DFT results

A15 GaV3 by OFR2 => net magnetization 0.3 μ_B/atom
L21 AlHfNi2 by RPBE => net magnetization 0.0 μ_B/atom
Cr2N (P-31m) by PBE+D3 (remark: in its own antiferromagnetic order) => net magnetization 0.0 μ_B/atom
AgTlSe2 (#162) by HSE06+D3 => net magnetization 0.0 μ_B/atom
PbFeO4B (#62) by HSEsol (remark: in its own antiferromagnetic order) => net magnetization 0.0 μ_B/atom
Co3YB2 (#191) by DFT-PBE => net magnetization 0.0 μ_B/atom
spinel V2FeO4 by r²SCAN+U => net magnetization 0.0 μ_B/atom; vs expt.: saturation moment per atom = 0.279 μB (spinel, 4.2 K)
jamesonite FePb4Sb6S14 by rVV10 => net magnetization 0.0 μ_B/atom
monazite CePO4 by hybrid DFT (HSE06) => net magnetization 0.2 μ_B/atom
EuVO4 (I41/amd) by rev-vdW-DF2 => net magnetization 1.0 μ_B/atom
B2 IrLu (#221) by DFT (r2SCAN) => net magnetization 0.0 μ_B/atom
FeTi (#221) by RPBE => net magnetization 0.0 μ_B/atom
santarosaite (CuB2O4) by r²SCAN0 => net magnetization 0.1 μ_B/atom
Mn2O3 (#61) by PBE0 (remark: in its own antiferromagnetic order) => net magnetization 0.0 μ_B/atom
GaY (#63) by revPBE+D3 => net magnetization 0.0 μ_B/atom
Sn3Y5 (#193) by DFT (LDA) => net magnetization 0.0 μ_B/atom
Ni3La4O10 (#64) by rVV10 (remark: in its own antiferromagnetic order) => net magnetization 0.0 μ_B/atom
MoI2 (#64) by HSEsol => net magnetization 0.0 μ_B/atom
Al2Mn3Si3O12 (#230) by r²SCAN+U (remark: in its own antiferromagnetic order) => net magnetization 0.0 μ_B/atom
sursassite (Mn2Al3Si3O14H3) by optB86b-vdW (remark: in its own antiferromagnetic order) => net magnetization 0.0 μ_B/atom
TaCl3 (#12) by optB86b-vdW => net magnetization 0.0 μ_B/atom
rock salt VO by r²SCAN+U (remark: in its own antiferromagnetic order) => net magnetization 0.0 μ_B/atom
face-centered cubic Pt by hybrid DFT (HSE06) => net magnetization 0.5 μ_B/atom
NaCrSi2O6 (C2/c) by r²SCAN+rVV10 => net magnetization 0.3 μ_B/atom
Co2Si (Pnma) by optB88-vdW => net magnetization 0.2 μ_B/atom
Co3O4 (#227) by r²SCAN+D3 (remark: D3 may have made this false; in its own antiferromagnetic order) => net magnetization 0.0 μ_B/atom
TiOCl (Pmmn) by revPBE (remark: it relaxed far from the starting structure; in its own antiferromagnetic order) => net magnetization 0.0 μ_B/atom
Cr23C6 (Fm-3m) by r²SCAN+D4 => net magnetization 0.1 μ_B/atom
GaCr2C (#194) by PBE+D3 (remark: in its own antiferromagnetic order) => net magnetization 0.0 μ_B/atom
hcp Sc (#194) by optB86b-vdW => net magnetization 0.0 μ_B/atom
FeB-type LaSi by RPBE => net magnetization 0.0 μ_B/atom
C15 YFe2 (Fd-3m) by B3LYP => net magnetization 0.0 μ_B/atom; vs expt.: saturation moment per atom = 0.9333 μB